Calculated properties

When cubic tripotassium antimonide [Fm3̄m] (under 1 GPa pressure) is calculated with PBE+D3, the atomic volume is 35.8 Å^3/atom. As measured, K3Sb (Fm-3m) at ambient pressure has a volume of 38.29 Å³/atom (diffraction). We ran r2SCAN+D3(BJ) on TeBr2 [P42/mnm] (at 1 GPa) and found that its directionally averaged hole effective mass (harmonic mean) is 0.665 m_e. When TeMoO₆ [P4/mbm] is calculated with HSEsol, the calculated minimum direct energy gap is 1.308 eV. We ran r2SCAN on Fe₂Rh₃In [P3̄m1] (ε_biax = +1% in the (112̄0) plane) and found that its average DOS within approximately ±0.2 eV of the Fermi level is 0.760 states/eV per atom, its spin polarisation of the electronic states near the Fermi level is -66.98 % and its max. atomic spin moment m_s is 3.345 μB. When WMoSe₄ [P6̄m2] (ε_biax = +2.25% in the (0001) plane) is calculated with optB88-vdW, the frequency of the lowest Γ-point optical mode (negative values denote imaginary frequencies) is 21.15 cm-1. When TiGe [F4̄3m] (in the SnGe lattice) is calculated with LDA, the bulk modulus B is 34 GPa. We ran MACE-MPA-0 (machine-learned potential) on weberite-type Y₃TaO₇ [C222₁] and found that its atomic volume is 13.7 Å^3/atom. Experiment gives it a volume of 13.17 Å³/atom (diffraction). When Eu₃Ir₄Sn₄ [I4̄3m] is calculated with PBE+U, the net magnetization is 1.93 Bohr magnetons per atom.